Calculated properties

| Compound | Space group | System | Method | Remark | Theoretical band gap Eg [eV] | expt. |
|---|---|---|---|---|---|---|
| Zr2TiNbN4 | I4/mmm | - | LDA | - | 0.0 | - |
| Ca4GeTe5 | I4/mmm | - | HSE06 | - | 1.5 | - |
| alpha-GeTe | R3m | - | evGW0@PBEsol | - | 0.8 | optical gap = 0.5 eV |
| MgZnGa4O8 | F-43m | - | MN12-L | - | 3.3 | Zn0.5Mg0.5Ga2O4 (alloy, spinel, Fd-3m): optical gap = 4.75 eV (single crystal, 298 K, direct, from α² extrapolation, optical absorption) |
| Cu2FeI4 | I-42m | - | HSE06 | - | 2.6 | - |
| Bi2OS2 | P4/nmm | biaxially strained by -1.5% in the (110) plane | PBEsol+D3 | - | 0.7 | unstrained Bi2OS2 (tetragonal layered, CeOBiS2 type, P4/nmm): band gap = 0.99 eV (powder, diffuse reflectance) |
| KLiZnO2 | P3m1 | - | TPSS | - | 2.0 | - |
| In3Al4P4As3 | R3m | - | r2SCAN | - | 1.0 | - |
| RhCu2Al4 | Cmmm | - | HSE06 | - | 0.0 | - |
| Zn2GeTe4 | I-4 | - | HSE06 | - | 1.1 | - |
| MnS2 | R-3m | - | LDA | - | 0.0 | MnS2 (Pa-3): band gap = 2.0 eV (approximate value quoted from Zhou et al.) |
| Y2IrNi3 | R-3m | - | vdW-DF-C09 | - | 0.0 | - |
| Ti2SSeTe2 | P3m1 | biaxially strained by -3.6% in the (0001) plane | rVV10 | - | 0.0 | - |
| Mn2Bi | P4/nmm | - | WC | not the ground state | 0.0 | - |
| Co2SbAsS2 | P21 | - | HISS | - | 1.8 | - |
| CuCdGaS3 | Cm | - | LDA | doubtful: the gap is so narrow that the bands may be crossed or inverted | 0.1 | - |
| Nb2MoO8 | P1 | +2.4% biaxial strain in the (001) plane, other dimensions held | r2SCAN | - | 2.5 | - |
| Heusler FeCo2Ga | - | +0.75% uniaxial deformation along [111] | rSCAN | - | 0.0 | unstrained FeCo2Ga (Fm-3m): band gap = 0 eV (metallic, no gap) |
| L12 MnNi3 | Pm-3m | +1% uniaxial strain along [110] | HSE12s | doubtful: the cell isn't fully relaxed | 0.0 | unstrained MnNi3 (ordered fcc, Pm-3m): band gap = 0 eV (metallic, no gap) |
| monoclinic HfO2 | P21/c | shear strain of +1.12% between the [001] and [010] directions | evGW@r2SCAN | - | 6.4 | unstrained HfO2 (monoclinic, P21/c): band gap = 5.8 eV |
| Ag2NaInI4 | P2/m | in the unit cell of K2NaInI4 | TPSSh | - | 2.6 | - |
| La2Se3 | R-3c | - | PBEsol | - | 2.2 | La2Se3 (I-43d): band gap = 2.3 eV |
| NiCu4 | I4/m | in the unit cell of TiCu4 | HSE06 | - | 0.0 | unstrained Cu0.8Ni0.2 (alloy): band gap = 0 eV (metallic, no gap) |
| Ti2Pt2GeSi | R3m | - | TASK | - | 1.2 | - |
| Y4Si3GeO14 | Pm | - | HSE06 | - | 6.5 | - |
| Hg2SiSe3S | P1 | - | TASK | - | 1.8 | - |
| Y3CuSe6 | P-1 | - | r2SCAN+D3(BJ)-ATM | - | 0.0 | - |
| Na4H2O2BrCl | Pm | - | HSE06 | - | 4.9 | - |
| In3Al2As5 | I-4m2 | on the lattice of In3Al2P5 | PBEsol | - | 0.8 | - |
| HfTi3Ga2N2 | P3m1 | - | PBEsol | - | 0.0 | - |
| Cs2GeCl5Br | I4mm | -0.8% uniaxial deformation along [110] | vdW-DF-cx | - | 2.0 | - |
| rock-salt ScN | Fm-3m | +3% uniaxial strain along [111] | SCAN | - | 0.3 | unstrained ScN (Fm-3m): band gap = 0.9 eV |